Computed values

BaCaAg2As2 in #164, +1.5% uniaxial strain along [11-20]
functional: r2SCAN0
calculated minimum direct energy gap: 1.348 eV

C2H12F6N6Ti in #12, -1.2% biaxial strain in the (001) plane
functional: r2SCAN+D3(BJ)
V/N: 9.4 A^3/atom

PbSnO3 in #148
functional: hybrid DFT (HSE06)
calculated energy gap: 4.25 eV
experiment: PbSnO3 (Fd-3m): band gap 2.8 eV (powder, UV-vis diffuse reflectance)

ZrTa2W8 in #12
functional: EAM (force field)
remark: without LO-TO splitting
highest optical phonon frequency at Γ: 238 cm⁻¹

TaSi2 in #12, -3% uniaxial strain along [001], other dimensions held
functional: OFR2
average DOS within approximately ±0.2 eV of the Fermi level: 0.561 states/eV per atom

Sc2Se2Te in R3m
functional: DFT (r2SCAN)
me*: 0.51 m₀

TiHf2NbO8 in #8
functional: revTPSS
remark: doubtful: it includes the strain energy of another functional's geometry
E_f: -3.04 eV/atom

ScTe in #194, +1.5% biaxial strain in the (10-10) plane
functional: hybrid DFT (HSE06)
average DOS within approximately ±0.2 eV of the Fermi level: 0.438 states/eV per atom
E_strain: 3.760 meV per atom
mean in-plane stress σ∥ (positive = tensile): 1.586 GPa

Pt4Cu3 in I4/mmm, on the lattice of Au4Cu3
functional: DFT-LDA
average DOS within approximately ±0.2 eV of the Fermi level: 1.233 states/eV per atom

TiO in F-43m
functional: DFT (PBEsol)
average DOS within approximately ±0.2 eV of the Fermi level: 1.169 states/eV per atom
average Fermi velocity: 2.659 10⁵ m/s
near-EF spin polarization: 7.75 %
highest spin moment of any atom: 0.084 Bohr magnetons
E − E(P-62m): 446.6 meV per atom

Li2InGa4 in #12
functional: DFT (PBEsol)
V/N: 17.9 A^3/atom

hexagonal CrSi2, -1% uniaxial strain along [11-20]
functional: DFT (PBEsol)
V/N: 11.5 A^3/atom
experiment: unstrained CrSi2 (P6422): volume 12.02 Å³/atom (diffraction)

Fe5RuPd4 in #65, -3% biaxial strain in the (100) plane, other dimensions held
functional: PBEsol+DMFT
largest paramagnetic-state d-shell local moment at long times: 2.519 Bohr magnetons
largest instantaneous d-shell moment m_inst: 2.751 Bohr magnetons

Ni2Se in #63, -1% uniaxial strain along [001]
functional: hybrid DFT (HSE06)
calculated energy gap: 0.00 eV

PdAu2Sn4 in R-3m, on the lattice of PdAu2In4
functional: DFT (r2SCAN)
average DOS within approximately ±0.2 eV of the Fermi level: 0.382 states/eV per atom

Ba2SrCaP2O in Cmme
functional: AM05
V/N: 26.6 A^3/atom

NbTiW4CN5 in #6
functional: DFT (r2SCAN)
average DOS within approximately ±0.4 eV of the Fermi level: 0.305 states/eV per atom

CuGa4MnSe8 in R3m
functional: SOGGA11
average DOS within approximately ±0.4 eV of the Fermi level: 0.239 states/eV per atom
near-EF spin polarization: 28.18 %
highest spin moment of any atom: 3.688 Bohr magnetons

LaBiCu2O4 in P-3m1
functional: GAM
V/N: 18.6 A^3/atom

CoRh3Bi4P4 in #1
functional: WC
calculated energy gap: 0.00 eV

Zr2Ti2Ru3N7 in R3m
functional: DFT (r2SCAN)
a-axis lattice constant: 3.187 Å
lattice constant c: 49.42 Å
ρ_calc: 7.785 g/cc
mean nearest-neighbor separation: 2.126 Å
min. Ti–1NN distance: 2.033 Å
longest Ti bond length in the first coordination shell: 2.293 Å

HfZrSiP in P-6m2
functional: DFT (r2SCAN)
elastic modulus C33: 238.2 GPa
elastic modulus C44: 116.5 GPa
Poisson's ratio from the Hill-averaged bulk and shear moduli: 0.285
longitudinal wave velocity of the polycrystalline aggregate: 5.485 km/s
S-wave velocity of the polycrystalline material: 3.009 km/s
Debye temperature from elastic constants: 373.5 K

C4H8N10S8 in #2
functional: BLYP+D3
direction-averaged hole mass mh (harmonic mean): 1.962 m₀

V2O5 in #55, +3% shear strain between [010] and [001]
functional: PET-OMAD-S (machine-learned potential)
E_strain: 1.301 meV per atom
σ_shear: 0.981 GPa

BaPb2Te3 in #164, +1% biaxial strain in the (0001) plane
functional: DFT (PBEsol)
direction-averaged hole mass mh (harmonic mean): 0.276 m₀
median of the energy distribution of optical transitions: 2.767 eV
E_strain: 1.030 meV per atom
mean in-plane stress σ∥ (positive = tensile): 0.481 GPa

Ga2Al2NP3 in #156
functional: r2SCAN+rVV10
remark: doubtful: it includes the strain energy of another functional's geometry
E_f: -0.56 eV/atom

ε-FeSi, -3% biaxial strain in the (110) plane
functional: hybrid DFT (HSE06)
ρ_calc: 6.921 g/cc
mean nearest-neighbor separation: 2.210 Å
min. Fe–1NN distance: 2.188 Å
longest Fe bond length in the first coordination shell: 2.703 Å
out-of-plane strain normal to (110): 1.675 %
experiment: unstrained FeSi (P213): density 6.1 g/cm³

Zr6MoWN12 in Cm
functional: DFT (r2SCAN)
min. Mo–1NN distance: 1.829 Å
longest Mo bond length in the first coordination shell: 1.884 Å

Cs2InBiBr6 in #225, +2% biaxial strain in the (001) plane, other dimensions held
functional: DFT (r2SCAN)
calculated minimum direct energy gap: 1.088 eV

Ta3Co4Cu in #47
functional: MACE-MPA-0 (machine-learned potential)
bulk modulus: 209 GPa

S in #15, +3% shear strain between [010] and [001]
functional: DFT-LDA
calculated minimum direct energy gap: 1.051 eV

NbV2Sn6 in C222
functional: DFT (r2SCAN)
E_f: 0.07 eV/atom